Computed values

TiN (titanium mononitride), +0.8% strain applied along the [111] axis
functional: GFN1-xTB (tight binding)
V/N: 9.2 Å³/atom
experiment: unstrained TiN (Fm-3m): volume = 9.49 Å³/atom (diffraction)

white tin (tin), under 1 GPa
functional: MACE-MPA-0 (machine-learned potential)
V/N: 27.8 Å³/atom
experiment: Sn (I41/amd) at ambient pressure: volume = 27.06 Å³/atom (298 K, diffraction)

rock-salt potassium fluoride
functional: PBE
V/N: 19.9 Å³/atom
experiment: volume = 19.11 Å³/atom (diffraction)

alpha-strontium
functional: PBEsol
V/N: 51.8 Å³/atom
experiment: volume = 56.32 Å³/atom (diffraction)

NaAu (sodium auride) (space group Fd3̄m)
functional: LDA
V/N: 18.5 Å³/atom

T2-MgAl₂C₂ (space group P3̄m1)
functional: r²SCAN
V/N: 11.4 Å³/atom
experiment: volume = 11.49 Å³/atom (298 K, diffraction)

CoPtCuAl₃ (space group P4mm)
functional: PBEsol
V/N: 12.8 Å³/atom

ordered Cd₀.₅Hg₀.₅Te (space group P4̄m2)
functional: Stillinger-Weber (force field)
V/N: 33.8 Å³/atom

Ga₃BAs₄ (space group P4̄3m)
functional: LDA
V/N: 19.8 Å³/atom

RuNiAl₂ (space group Fm3̄m)
functional: PBEsol
V/N: 12.5 Å³/atom

B₂NAs (space group P4̄m2), +2% biaxial strain parallel to (100)
functional: PBE+D3(BJ)
V/N: 9.8 Å³/atom

BN (boron nitride) (space group Fmm2)
functional: rVV10
V/N: 9.0 Å³/atom
experiment: BN (F-43m): volume = 5.91 Å³/atom (diffraction)

RhRu (space group P3m1)
functional: SevenNet-0 (machine-learned potential)
V/N: 14.3 Å³/atom

TiTaNb2 (space group Fm-3m)
functional: r²SCAN
V/N: 17.7 Å³/atom

laurite (ruthenium disulphide)
functional: PET-OMat-S (machine-learned potential)
V/N: 15.0 Å³/atom
experiment: volume = 14.72 Å³/atom (diffraction)

cubic boron phosphide
functional: PBEsol
V/N: 11.6 Å³/atom
experiment: volume = 11.68 Å³/atom (diffraction)

Ti (space group Fm-3m)
functional: CHGNet 0.3.0 (machine-learned potential)
V/N: 17.4 Å³/atom
experiment: Ti (P63/mmc): volume = 17.66 Å³/atom (diffraction)

HfTaC2 (space group P4/nmm)
functional: PBEsol
V/N: 11.5 Å³/atom

cubic lutetium dihydride
functional: PET-OMAD-S (machine-learned potential)
V/N: 10.2 Å³/atom
experiment: volume = 10.62 Å³/atom (diffraction)

PbGeO4 (space group I41md)
functional: PET-OMAD-S (machine-learned potential)
V/N: 11.8 Å³/atom

zinc-blende ZnS, under 6 GPa
functional: PBEsol+D3
V/N: 18.0 Å³/atom
experiment: ZnS (F-43m) at ambient pressure: volume = 19.09 Å³/atom (diffraction)

γ-TiCu
functional: PBE
V/N: 14.4 Å³/atom
experiment: volume = 14.22 Å³/atom (diffraction)

Mo₃Ir (space group Pm3̄n)
functional: PBEsol
V/N: 15.1 Å³/atom

GaCuS2 (space group P3m1)
functional: LAK
V/N: 17.7 Å³/atom
experiment: GaCuS2 (I-42d): volume = 18.72 Å³/atom (diffraction)

B1 lithium chloride
functional: PBE
V/N: 17.1 Å³/atom
experiment: volume = 17.00 Å³/atom (diffraction)

CaPb2Bi2 (space group P-3m1)
functional: PET-OMAD-S (machine-learned potential)
V/N: 34.5 Å³/atom

Ta₂Re₃ (space group R3̄m)
functional: PBEsol
V/N: 15.7 Å³/atom

AuAg (space group P4/mmm)
functional: PET-OMAD-S (machine-learned potential)
V/N: 16.8 Å³/atom

ZrNi₂Si₂ (space group Fmmm)
functional: PET-OMAD-S (machine-learned potential)
V/N: 13.4 Å³/atom
experiment: ZrNi2Si2 (I4/mmm): volume = 13.61 Å³/atom (diffraction)

MgSiO3 (space group R-3c)
functional: PET-MAD-S 1.6 (machine-learned potential)
V/N: 10.5 Å³/atom
experiment: MgSiO3 (Pbca): volume = 10.43 Å³/atom (diffraction)

LiF (lithium fluoride)
functional: PET-OMAD-S (machine-learned potential)
V/N: 8.0 Å³/atom
experiment: volume = 8.17 Å³/atom (diffraction)

face-centered cubic lithium metal
functional: PBE
V/N: 20.2 Å³/atom
experiment: volume = 21.35 Å³/atom (diffraction)